Computed values

- LiCoAs (space group P4/nmm): r2SCAN+rVV10 bulk elastic modulus 77 GPa
- Cd2GeSe4 (space group I-4): G0W0 with spin-orbit coupling calculated band gap Eg 2.05 eV
- ilmenite zinc metastannate: DD-RSH-CAM with spin-orbit coupling calculated band gap Eg 4.63 eV [experiment: band gap = 3.7 eV (powder, optical absorption)]
- LiTiIrAl(331) (space group F-43m, cubic): DFT (r2SCAN) specific surface energy 1.85 J/m²
- Hf6CN(2-1-12) (space group P-31c, trigonal): DFT (r2SCAN) r2SCAN molecular adsorption energy of H2 -0.28 eV
- Y6TeO12 (space group R-3, rhombohedral): DD-r2SCANH with spin-orbit coupling DD-r2SCANH minimum direct gap minus fundamental gap 0.15 eV
- Mn3Zn11 (space group Immm, orthorhombic): DFT (r2SCAN) calculated band gap Eg 0.00 eV
- FeSi15(CN2)8N16 (space group P1, triclinic): hybrid DFT (HSE06) calculated band gap Eg 0.87 eV
- lithium zinc germanate (space group Pc, monoclinic): hybrid DFT (HSE06) calculated Eg (direct) 5.09 eV
- CoRu3 (space group P63/mmc, hexagonal): DFT (r2SCAN) V/N 12.8 Å3/atom
- Mg7Au2In(001) (space group I4/mmm, tetragonal): the study of adsorption in BEEF-vdW (on RPBE's structures) BEEF-vdW ensemble uncertainty in the Cl adsorption energy 0.27 eV
- Bi2(SeO3)2(SeO4) (space group C2/c, monoclinic), Te_Se: the study of a defect (r2SCAN, along one configuration coordinate) full width at half maximum of the defect emission at 300 K 0.65 eV, defect electron-phonon coupling strength (Huang-Rhys S) 18.3